DFT results

| Compound | Space group | System | Functional | Remark | Result | lab value |
|---|---|---|---|---|---|---|
| AcSBr | No. 14 | - | G0W0 with the Bethe-Salpeter equation (from r²SCAN) | estimated for the indirect exciton, with the direct one at 4.46 eV | calculated G0W0+BSE optical gap 4.34 eV | - |
| La2SnTe | No. 15 | - | HSE06 | - | calculated band-gap energy 0.00 eV | - |
| La2Pd2O5 | P42/m | ion: Cu, by: interstitial, directions: 1 | r²SCAN (on a learned potential's structures, which DFT didn't relax again where its forces were small, with any size correction from that potential's own relaxations) | - | E_m (Cu_i, lowest-barrier path) 2.349 eV | - |
| farringtonite Mg3(PO4)2 | P21/c | - | r²SCAN+rVV10 | - | magnetic moment 0.00 μB per atom | - |
| Hg4CdSe5 | No. 119 | - | r2SCAN | - | volume 29.4 Å3/atom | - |
| ZrFeSi2 | No. 64 | - | r2SCAN | - | shear modulus G 105 GPa; elastic modulus (E) 251 GPa | - |
| CaZn15V16O48 | No. 1 | - | r²SCAN+U | - | B_0 157 GPa | - |
| L12 ScRh3 | - | (111) slab | r2SCAN | - | adsorption energy of CO calculated with the r²SCAN functional -2.669 eV | - |
| NaLaTi2O6 | No. 146 | - | r2SCAN | no self-trapped carrier was found | self-trapping energy E_ST for electrons 0.00 eV; self-trapping energy of a metal- or metalloid-centered electron polaron 0.00 eV | - |
| stannite CuZn2InSe4 | - | (110) slab | band alignment (HSE06, as a correction to r²SCAN+rVV10) | - | minimum band offset relative to GaAs (HSE06) -0.49 eV; E_v(GaAs) − E_v (HSE06, lowest-energy facet) 0.52 eV; conduction-band discontinuity with respect to GaAs (HSE06 hybrid functional, lowest-energy surface) -0.49 eV | - |
| LiCuTe | No. 216 | neutral Cu vacancy (V_Cu), under copper-rich conditions | r²SCAN+rVV10 | - | formation energy -0.62 eV | - |
| NbNiB3 | No. 63 | (010) slab, spin-paired calculation | PBEsol | - | E_vac − E_F 5.17 eV | - |
| ThNbGe2 | No. 62 | - | r²SCAN+rVV10 | - | volume 21.0 Å3/atom | - |
| Al2IrO6 | No. 136 | (110) slab | r²SCAN+rVV10 | - | E_vac − E_F 6.93 eV | - |
| Li2BaTa2O7 | No. 139 | - | r²SCAN+rVV10 | - | formation energy from the elements -3.07 eV per atom | - |
| HfTiO4 | P-1 | - | r2SCAN | - | B_0 183 GPa | HfTiO4 (columbite-type (alpha-PbO2), disordered cations, Pbcn): bulk modulus = 147 GPa (ceramic, 300 K, high-pressure x-ray diffraction) |
| CdZnSb2 | No. 19 | - | r2SCAN | - | electronic contribution to the dielectric constant from r2SCAN 22.07 | - |
| CaAgBi | No. 186 | - | r2SCAN | - | volume 26.6 Å3/atom | - |
| Zn16Si7CO40 | No. 8 | - | r2SCAN | - | formation energy from the elements -1.78 eV per atom | - |
| A15 Mo3Pt | - | - | r²SCAN+rVV10 | - | magnetic moment 0.00 μB per atom | - |
| Mg7Tl5 | No. 65 | (010) slab | r²SCAN+rVV10 | - | E_vac − E_F 3.93 eV | - |
| Li2GeO3 | No. 36 | - | HSE06 | - | formation energy from the elements -2.04 eV per atom | - |
| ZrO2 | No. 29 | Ti substitutional on Zr (Ti_Zr) | the study of a defect (r²SCAN, along one configuration coordinate) | - | FWHM of the defect emission band at 300 K 0.64 eV; Huang-Rhys factor of the defect 12.4 | - |
| CaY2BeO5 | No. 14 | - | r2SCAN | - | formation energy from the elements -3.43 eV per atom | - |